First-principles data

rhombohedral LiWO$_{3}$ (R$\bar{3}$c) was studied in DFT-LDA, where its calculated band gap equals 0.00 eV.

Within DFT (PBEsol), a (11$\bar{2}$0)-oriented surface of hexagonal Ca$_{3}$S$_{2}$Se (P$\bar{6}$m2) (4.0 Å film) is found to have a calculated band gap of 2.80 eV.

monoclinic GeCSi$_{6}$ (Pm) was studied in GFN1-xTB (tight binding), where its calculated band gap equals 0.00 eV.

The (11-20) surface of Hf5Zr (P-6m2) (6.3 Å film) was studied in DFT (PBEsol), where its calculated band gap equals 0.00 eV.

The (110) surface of rock-salt RbH (Fm-3m) (8.4 Å film) was studied in DFT (PBEsol), where its calculated band gap equals 2.27 eV. As measured, bulk RbH (Fm-3m) has an optical gap of 4.91 eV (at an unstated temperature, by optical transmission).

A sheet of PdPtAsI (R3m) (2 layers) was studied in optB88-vdW, where its calculated band gap equals 0.00 eV.

Within DFT (PBEsol), the (001) surface of TaSi2 (Fddd) (10.8 Å film) is found to have a calculated band gap of 0.00 eV. As measured, bulk TaSi2 (P6422) has a band gap of 0 eV (a metal, no gap).

A (11$\bar{2}$0)-oriented surface of hexagonal MnCoPb (P6$_{3}$/mmc) (6.7 Å film) was studied in DFT (PBE), where its calculated band gap equals 0.00 eV.

Within HSE06@PBE, the (100) surface of Cd2HgTe3 (I-4m2) (4.7 Å film) is found to have a calculated band gap of 2.19 eV.

Within hybrid DFT (HSE06), tetragonal Na$_{2}$CuInP$_{2}$ (P$\bar{4}$m2) is found to have a calculated band gap of 0.79 eV.

Within DFT (PBEsol), a (001)-oriented surface of tetragonal Fe$_{2}$Mn (I4/mmm) (10.6 Å film) (remark: doubtful) is found to have a calculated band gap of 0.00 eV.

Within hybrid DFT (HSE06), a (10$\bar{1}$0)-cut slab of CaLi$_{2}$ (about 11 Å thick, with Ba for the outermost Ca) is found to have a calculated band gap of 0.00 eV.

Within PBEsol+D3, a (010)-oriented surface of monoclinic ordered AlP$_{0.2}$As$_{0.8}$ (Cm) (8.0 Å film) is found to have a calculated band gap of 1.10 eV.

Within AM05, a (100)-oriented surface of tetragonal ZrCuSi$_{2}$ (P4/nmm) (5.5 Å film) is found to have a calculated band gap of 0.00 eV.

Within hybrid DFT (HSE06), a (110)-oriented surface of tetragonal ordered Hf$_{0.5}$Ti$_{0.5}$O$_{2}$ (I4$_{1}$md) (7.1 Å film) is found to have a calculated band gap of 4.23 eV. Experimentally, Hf0.5Ti0.5O2 (orthorhombic, Pbcn) has an optical gap of 3.42 eV (film, annealed, indirect allowed transition, XPS Hf:Ti 0.38:0.62, optical absorption).

An isolated sheet of Sb$_{3}$Ga$_{3}$Se$_{6}$Te$_{2}$S was studied in GLLB-SC, where its calculated band gap equals 0.54 eV.

orthorhombic YSc$_{2}$InAlN$_{5}$ (Imm2) was studied in WC, where its calculated band gap equals 0.73 eV.

Within hybrid DFT (HSE06), rhombohedral Sc$_{4}$O$_{3}$Se$_{3}$ (R32) is found to have a calculated band gap of 1.50 eV.

Within PBE+D3, trigonal ordered Mg$_{0.5}$Cd$_{0.5}$S (P3m1) is found to have a calculated band gap of 1.99 eV.

The (110) surface of BN (F-43m) (6.4 Å film) was studied in GLLB-SC, where its calculated band gap equals 4.61 eV. In the lab, bulk BN (zincblende, F-43m) shows a band gap of 6.4 eV (300 K).

Within HSE06@PBE, a (11$\bar{2}$0)-oriented surface of trigonal K$_{2}$PtC$_{2}$ (P$\bar{3}$m1) (10.2 Å film) is found to have a calculated band gap of 1.48 eV.

A (100)-oriented surface of tetragonal zirconia (ZrO$_{2}$) (P4$_{2}$/nmc) (10.8 Å film) was studied in HSE06@PBE, where its calculated band gap equals 5.38 eV. In experiments on bulk ZrO2 (tetragonal, P42/nmc), the band gap is 5.8 eV.

Zn2TeS (P-4m2) was studied in PBE+U+D3(BJ), where its calculated band gap equals 1.07 eV. In experiments on ZnS0.5Te0.5 (alloy), the band gap is 2.36 eV.

monoclinic In$_{2}$AlGaO$_{6}$ (Cm) was studied in HSE06@PBE, where its calculated band gap equals 3.81 eV.

tetragonal Ca$_{2}$TiSnO$_{6}$ (I4/m) was studied in PBEsol+U, where its calculated band gap equals 3.13 eV.

Within DFT (r2SCAN), an isolated sheet of Si$_{3}$H is found to have a calculated band gap of 1.34 eV.

Within DFT (PBEsol), rhombohedral GaAlO$_{3}$ (R32) is found to have a calculated band gap of 4.33 eV. When GaAlO3 (alloy, R-3c) is measured, the band gap is 6.45 eV (film, XPS energy-loss onset).

GeSc2SeTe3 (Imm2) was studied in hybrid DFT (HSE06), where its calculated band gap equals 0.69 eV.

cubic ordered InP$_{0.75}$Sb$_{0.25}$ (P$\bar{4}$3m) was studied in DFT (r2SCAN), where its calculated band gap equals 0.34 eV.

An isolated sheet of 2H-tin disulfide (P$\bar{3}$m1) (2 layers) was studied in PBE0@PBE, where its calculated band gap equals 3.00 eV. When SnS2 (P-3m1) is measured, the band gap is 2.27 eV (monolayer).

Within DFT-LDA, Cd3SeS2 (Imm2) is found to have a calculated band gap of 0.64 eV.

A (010)-oriented surface of monoclinic AlTaN$_{2}$O (Cc) (12.2 Å film) was studied in B3LYP, where its calculated band gap equals 2.67 eV.